[r²SCAN] BaMo₂F₈(010) (Immm), 8.3 Å thick film (remark: not the ground state): highest spin moment of any atom = 1.929 μ_B
[r²SCAN] Sr₂OsH₆ (Fm3̄m), neutral interstitial osmium (Osᵢ), 72-atom supercell (remark: doubtful): highest spin moment of any atom = 0.746 μ_B
[HSE] YHo2Cs3Se6 (C2/m) (remark: not the ground state): highest spin moment of any atom = 3.943 μ_B
[r2SCAN+D3(BJ)-ATM] Cu₃O₂F₂ (P2₁/c): highest spin moment of any atom = 0.703 μ_B
[HISS] YFeF₆(100) (C2/m), 5.2 Å thick film (remark: doubtful: the result may have an error that comes from the set-up or the analysis): highest spin moment of any atom = 4.199 μ_B
[SCAN+rVV10] Ba6Ni2S3O5 (C2): highest spin moment of any atom = 1.370 μ_B
[BLYP] CaRhF6 (R-3): highest spin moment of any atom = 0.672 μ_B
[r²SCAN] CrHfCN (P3m1), neutral vacancy on the hafnium sublattice (V_Hf) (next to 6 N), 48-atom supercell: highest spin moment of any atom = 2.487 μ_B
[HSE] Zr₂CoS₄(010) (Cm), 8.9 Å thick film: highest spin moment of any atom = 1.837 μ_B
[r2SCAN+rVV10] Hf₃Mn₂Pd(110) (P4/mmm), 9.0 Å thick film (remark: doubtful: the cells may differ in a second way, such as a distortion that only some of them made, so their differences needn't come from the stated change): highest spin moment of any atom = 3.482 μ_B
[r²SCAN] NiGaF₆(101̄0) (R3̄), 7.1 Å thick film (remark: doubtful): highest spin moment of any atom = 2.075 μ_B
[LDA+U] trirutile-type nickel tantalate: highest spin moment of any atom = 1.776 μ_B [measured: ordered moment = 1.6 μB (for Ni, 1.5 K, neutron powder diffraction)]
[GGA-PBEsol] CaMnF₆(001) (Fm3̄m), 4.0 Å thick film: highest spin moment of any atom = 2.641 μ_B
[r²SCAN] cobalt(II) tellurite(001) (Pnma), 5.3 Å thick film (remark: not the ground state): highest spin moment of any atom = 2.546 μ_B
[r²SCAN] Rb₂FeSe₂O₆ (R3̄m): highest spin moment of any atom = 3.599 μ_B
[r²SCAN] Rh2O3(II)-type iron sesquioxide (Pbcn), carbon atom occupying an oxygen lattice site (C_O) (site 1 of 2), 1/24 substitution: highest spin moment of any atom = 3.974 μ_B